With HSE06, we obtain for Au4Pb [I4/mmm] (remark: doubtful: it includes the strain energy of another functional's geometry) an E$_{f}$ of 0.2 eV per atom.

With r²SCAN, we obtain for IrCo$_{2}$PtAl$_{4}$ [R$\bar{3}$m, No. 166] an E$_{f}$ of -0.8 eV per atom.

With HSE06, we obtain for Ba2Sr2SnGeS8 [Pm] an E$_{f}$ of -1.6 eV per atom.

With HSE06, we obtain for Hf$_{2}$Zn$_{3}$Al$_{3}$ [Pmmm, No. 47] (remark: doubtful: it includes the strain energy of another functional's geometry) an E$_{f}$ of -0.4 eV per atom. In the lab, Hf2Zn3Al3 (alloy, Pm-3m) shows a formation enthalpy of -360.8 kJ/mol (300 K, direct drop calorimetry).

With r²SCAN, we obtain for MgAu$_{4}$As$_{2}$ [P4$_{2}$/mnm, No. 136] (remark: doubtful: it relaxed to a cell whose proportions differ from the given one's by over 8%) an E$_{f}$ of 0.0 eV per atom.

With PBEsol, we obtain for Nb$_{3}$Pd [Pm$\bar{3}$n, No. 223] an E$_{f}$ of -0.2 eV per atom.

With PET-OMat-S (machine-learned potential), we obtain for ordered MgSnS$_{0.5}$Te$_{1.5}$ [P4mm, No. 99] an E$_{f}$ of -0.6 eV per atom.

With SevenNet-0 (machine-learned potential), we obtain for Sc4TaNbCo6 [I4/mmm] an E$_{f}$ of -0.4 eV per atom.

With LAK, we obtain for LiCd$_{2}$GaSe$_{4}$ [I$\bar{4}$2m, No. 121] (remark: doubtful: it includes the strain energy of another functional's geometry) an E$_{f}$ of -0.9 eV per atom.

With HSE06, we obtain for Ti$_{3}$MoRu$_{2}$ [P4/mmm, No. 123] (remark: doubtful: it includes the strain energy of another functional's geometry) an E$_{f}$ of -0.7 eV per atom.

Calculations on Zr5Ge [P-62m] with OFR2 (remark: doubtful: it includes the strain energy of another functional's geometry) yield an E$_{f}$ of -0.2 eV per atom.

Calculations on Ca$_{2}$CoPt$_{3}$ [C2/m, No. 12] with HSE06 yield an E$_{f}$ of -0.9 eV per atom.

Calculations on Nb$_{5}$Ru [P4/mmm, No. 123] with HSE06 (remark: doubtful: it includes the strain energy of another functional's geometry) yield an E$_{f}$ of -0.2 eV per atom.

With r²SCAN, we obtain for ZrV$_{2}$C [Cmcm, No. 63] an E$_{f}$ of -0.4 eV per atom.

With r²SCAN, we obtain for V$_{2}$Ta$_{2}$Mo$_{3}$ [C2/m, No. 12] an E$_{f}$ of -0.1 eV per atom.

With r2SCAN-L, we obtain for B5PAs4 [R3m] an E$_{f}$ of -0.1 eV per atom.

Calculations on HfGeSi$_{2}$O$_{8}$ [Pm, No. 6] with LDA (remark: doubtful: it includes the strain energy of another functional's geometry) yield an E$_{f}$ of -2.9 eV per atom.

With LDA, we obtain for CoNi$_{5}$Ir [I4mm, No. 107] (remark: doubtful: it includes the strain energy of another functional's geometry) an E$_{f}$ of 0.1 eV per atom.

With MS-B86bl, we obtain for MgIn2Se4 [P-42m] an E$_{f}$ of -0.7 eV per atom.

With r2SCAN+D3(BJ), we obtain for ReTi$_{2}$S$_{2}$Se$_{4}$ [P3m1, No. 156] an E$_{f}$ of -0.9 eV per atom.

Calculations on Ag$_{6}$PNbS$_{8}$ [P$\bar{4}$m2, No. 115] with HSE06 yield an E$_{f}$ of -0.4 eV per atom.

With r2SCAN+D3(BJ), we obtain for CBrN [R3m, No. 160] an E$_{f}$ of 0.4 eV per atom. Measurements on CBrN (Pmmn) find a formation enthalpy of 33.58 kcal/mol (298 K).

Calculations on ordered Hf$_{0.5}$Zr$_{0.5}$SeTe [C2/m, No. 12] with rVV10 yield an E$_{f}$ of -1.0 eV per atom.

Calculations on FeSn$_{5}$ [I4/mcm, No. 140] with r²SCAN yield an E$_{f}$ of 0.3 eV per atom.